{"formula": "orthorhombic Os2 Re1 W1", "sg": "#63", "case": "dilute Cu dopant", "xc": "DFT (r2SCAN)", "solution enthalpy ΔH_sol of copper [eV]": 0.54, "heat of solution of copper at its solubility limit [eV]": 0.54, "ΔV per Cu atom [Å³]": -1.8, "heat of solution at saturation minus that from the element [eV]": 0.00}
{"formula": "trigonal Be1 C1 O3", "sg": "#152", "case": "(01-12) face", "xc": "r²SCAN+rVV10", "ionization potential (semilocal DFT) [eV]": 8.21, "electron affinity (semilocal DFT) [eV]": 1.55}
{"formula": "orthorhombic Si1 Sn1 Y1", "sg": "#63", "xc": "DFT (r2SCAN)", "K0 [GPa]": 73}
{"formula": "cubic Cd1 S8 Sn4", "sg": "#216", "xc": "r²SCAN+U", "K0 [GPa]": 47}
{"formula": "monoclinic As16 Ba7 Cu1 Fe8 O44", "sg": "#6", "xc": "hybrid DFT (HSE06)", "volume per atom [Å3/atom]": 16.1}
{"formula": "monoclinic Ge2 Pt1 Se6", "sg": "#12", "case": "neutral vacancy on the Se sublattice (V_{Se})", "xc": "r²SCAN+D4", "vacancy-induced change in total magnetic moment [μ_B]": 0.00}
{"formula": "orthorhombic Bi1 In3 Mg3", "sg": "#65", "xc": "r²SCAN+rVV10", "formation energy per atom [eV per atom]": -0.11}
{"formula": "tetragonal Co3 Fe2 Pd6 Sn1", "sg": "#123", "xc": "DFT (r2SCAN)", "volume per atom [Å3/atom]": 13.8}
{"formula": "U2Ta4Al7", "sg": "R-3m", "xc": "DFT (r2SCAN)", "maximum atomic magnetic moment μ_max [μ_B]": 2.05, "μ_0M_s [T]": 0.00, "magnitude of the spin polarisation P at the Fermi energy [%]": 0.00, "E(lowest non-FM order) − E(FM) [meV per magnetic atom]": -39}
{"formula": "sanbornite (BaSi2O5)", "xc": "DFT (r2SCAN)", "volume per atom [Å3/atom]": 15.1, "measured": "volume = 15.05 Å³/atom (diffraction)"}
{"formula": "Ga15PbSnSb15", "sg": "Cm", "xc": "HSEsol", "computed Eg [eV]": 0.32}
{"formula": "monoclinic Ge1 Hf2 O8 Si1", "sg": "#12", "xc": "DFT (r2SCAN)", "formation energy per atom [eV per atom]": -3.13}
{"formula": "CuAu4Sb4P8F47", "sg": "P1", "xc": "HSE06+D3", "computed minimum vertical gap between the valence and conduction bands [eV]": 3.49, "computed band-gap energy (incl. SOC) [eV]": 3.32, "crystal density [g/cm3]": 4.04, "energy above the convex hull of competing phases [meV per atom]": 166}
{"formula": "hcp Fe", "sg": "P63/mmc", "case": "(0001) surface", "xc": "DFT (r2SCAN)", "specific surface energy [J m-2]": 2.32, "measured": "Fe (δ, Im-3m): mean surface energy = 1.91 J/m² (at melting point, in argon, zero creep)"}
{"formula": "tetragonal In5 Rh6 Ta1", "sg": "#123", "xc": "DFT (r2SCAN)", "computed Eg [eV]": 0.00}
{"formula": "Sc6Zr2C7", "sg": "Fm-3m", "case": "interstitial He", "xc": "DFT (r2SCAN)", "binding energy of a single interstitial He atom [eV]": -0.54, "V(host + one He atom) − V(host) [Å³]": -0.1, "change in total magnetization of the cell upon insertion of one He atom [μ_B]": 0.73}
{"formula": "trigonal La7 Nb1 O48 Rh1 Sb8 Ti7", "sg": "#143", "xc": "DFT (r2SCAN)", "remark": "the magnetic order is undecided", "net spin moment [μB/atom]": 0.04}
{"formula": "tetragonal Be1 Li1 O4 V1", "sg": "#82", "xc": "DFT (r2SCAN)", "net spin moment [μB/atom]": 0.00}
{"formula": "monoclinic Hf2 Os1 Si2", "sg": "#12", "xc": "DFT (r2SCAN)", "formation energy per atom [eV per atom]": -0.84}
{"formula": "InGaAs2", "sg": "I-42d", "xc": "DFT (r2SCAN)", "crystal density [g/cm3]": 5.45, "energy above the convex hull of competing phases [meV per atom]": 9, "atomisation energy per atom [eV per atom]": 3.15}
{"formula": "cubic Ga3 Ge4 Ni3", "sg": "#229", "case": "(211) face, without spin polarization", "xc": "DFT (r2SCAN)", "E_vac − EF [eV]": 4.45}
{"formula": "trigonal Bi3 La2 Sr1", "sg": "#164", "xc": "r²SCAN+rVV10", "average formation energy E_f for a vacancy set [eV]": 2.16}
{"formula": "cubic SrTiO3", "case": "(110) face", "xc": "DFT (r2SCAN)", "ionisation energy [eV]": 6.31, "measured": "SrTiO3 (cubic perovskite, Pm-3m): ionisation energy = 7.5 eV ((001) face, photoelectron spectroscopy)"}
{"formula": "cubic Ge2 Ni1", "sg": "#225", "case": "(110) face, without spin polarization", "xc": "DFT (r2SCAN)", "specific surface energy [J m-2]": 0.88}